Calculated properties

La3TaO7 [C222_1, No. 20]
functional: HSE
calculated smallest direct gap: 5.355 eV
expt.: La3TaO7 (orthorhombic weberite, Cmcm): band gap = 4.6 eV

ordered Mg0.75Cd0.25Te [P-43m, No. 215]
functional: M11
calculated smallest direct gap: 6.989 eV
expt.: Mg0.75Cd0.25Te (alloy, F-43m): band gap = 2.8 eV (film)

Li4BaP2 [R-3m, No. 166]
functional: evGW@r²SCAN
calculated smallest direct gap: 2.397 eV

Mg2SnSiN4 [I-42m, No. 121]
functional: r²SCAN
calculated smallest direct gap: 2.353 eV

Zn3In2O6 [R3m]
functional: HLE17
calculated smallest direct gap: 1.978 eV
expt.: Zn3In2O6 (lamellar, wurtzite-type ZnO slabs interspersed with InO3 lamella, R-3m): band gap = 2.6 eV

ZrSnO4 [I-4m2, No. 119], biaxially strained by +0.8% in the (001) plane
functional: B3PW91
calculated smallest direct gap: 5.444 eV

sodium tetrachlorozincate [Cmmm, No. 65]
functional: HSE
calculated smallest direct gap: 5.724 eV

Hg3Zn4Te7 [I-4m2, No. 119]
functional: r²SCANh+SOC
calculated smallest direct gap: 0.844 eV

RbGaPH [P6_3mc, No. 186], at the lattice parameters of RbAlPH
functional: r²SCAN+D3(BJ)
calculated smallest direct gap: 2.137 eV

SrYInSnO6 [R3]
functional: r²SCAN+D3(BJ)-ATM
calculated smallest direct gap: 3.173 eV

BaPb2S3 [P-3m1, No. 164]
functional: PBE0
calculated smallest direct gap: 2.365 eV

CsKSe [F-43m]
functional: DD-RSH-CAM
calculated smallest direct gap: 4.149 eV

Cu4TiTe4 [I-42m, No. 121], at 8 GPa
functional: GGA-PBEsol
calculated smallest direct gap: 1.143 eV

Mg2BrI3 [Pm]
functional: DD-r²SCANH
calculated smallest direct gap: 5.791 eV

dinitrogen monoxide [Pnma, No. 62]
functional: DD-RSH-CAM
calculated smallest direct gap: 11.50 eV

MgScNO [P4/mmm, No. 123], under uniaxial strain of +2.4% in the [001] direction, other dimensions fixed
functional: DD-RSH-CAM
calculated smallest direct gap: 2.358 eV